revPBE gives the α-tin (001) surface (Fd3̄m) (hydrogen-terminated film, 5.0 Å thick) an ionization potential of 5.34 eV. MACE-MPA-0 (machine-learned potential) predicts that ordered Hf₀.₅Ti₀.₅O₂ (C2/m) has an energy of formation of -3.46 eV per atom. In the lab, HfTiO4 (orthorhombic alpha-PbO2 type, disordered, Pbcn) shows a formation enthalpy of -2034 kJ/mol (powder, 298 K, oxide-melt solution calorimetry with tabulated oxide enthalpies). DFT (PBEsol) gives the delta′-LiAl₃ (111) surface (9.3 Å thick) a work function of 4.06 eV. hybrid DFT (HSE06) predicts that As_S in a sheet of GeS (germanium monosulfide) (1 of 16 replaced) has an ionization potential of 4.95 eV.